r2SCAN run on hexagonal Nb3Ge2 [P63/mcm, #193] finished: volume = 16.8 Å3/atom
r2SCAN run on orthorhombic Ti3Pd4 [Cmcm, #63] finished: volume = 15.4 Å3/atom
r2SCAN run on Ag2HgSiSe4 [I-4] finished: volume = 25.9 Å3/atom
r2SCAN run on monoclinic Zn3Ga2Se6 [C2, #5] finished: volume = 23.7 Å3/atom
vdW-DF-cx run on rhombohedral BiInSe3 [R3m, #160] finished: volume = 26.6 Å3/atom
HSE06 run on orthorhombic MgB2C2 [Ibam, #72], nonmagnetic calculation finished: volume = 9.1 Å3/atom
r2SCAN run on rhombohedral SmRh2Pt [R-3m, #166] finished: volume = 17.8 Å3/atom
r2SCAN run on wollastonite-type CaGeO3 finished: volume = 14.5 Å3/atom; vs experiment: volume 14.31 Å³/atom (diffraction)
HSE06 run on monoclinic PdAl15W8O48 [C2, #5] finished: volume = 9.3 Å3/atom
r2SCAN+rVV10 run on tetragonal Ti5In2Al [I4/mmm, #139] finished: volume = 17.8 Å3/atom
r2SCAN run on monoclinic Cu2Al2Se3S [C2, #5] finished: volume = 20.7 Å3/atom
PBEsol run on cubic TaRu3 [Pm-3m, #221] finished: volume = 14.3 Å3/atom
r2SCAN run on orthorhombic Ti4Zn3Ga [Pmmm, #47], nonmagnetic calculation finished: volume = 15.2 Å3/atom
r2SCAN+rVV10 run on rhombohedral LaBi3Te6 [R3m, #160] finished: volume = 36.0 Å3/atom
r2SCAN+rVV10 run on Ag2GeTeS2 [Cc] finished: volume = 23.4 Å3/atom
r2SCAN+rVV10 run on tetragonal LiEu2Al [P4/mmm, #123] finished: volume = 29.1 Å3/atom
r2SCAN+rVV10 run on tetragonal La5GeS4 [I4/m, #87] finished: volume = 26.4 Å3/atom
r2SCAN+rVV10 run on trigonal Sc3Cu2Ga [P-3m1, #164] finished: volume = 17.4 Å3/atom
r2SCAN run on orthorhombic Li7Ag24 [Amm2, #38], nonmagnetic calculation finished: volume = 17.0 Å3/atom
r2SCAN+rVV10 run on orthorhombic Cu2CdGeS4 finished: volume = 19.5 Å3/atom; vs experiment: volume 19.85 Å³/atom (diffraction)
optB86b-vdW run on Y3N2 [R-3m] finished: volume = 18.2 Å3/atom
r2SCAN run on Rh3AuZn4 [Pmmm] finished: volume = 13.8 Å3/atom
r2SCAN run on orthorhombic TiW3B4 [Pmm2, #25] finished: volume = 10.3 Å3/atom
r2SCAN+rVV10 run on orthorhombic Zr4BN2 [Cmcm, #63] finished: volume = 14.2 Å3/atom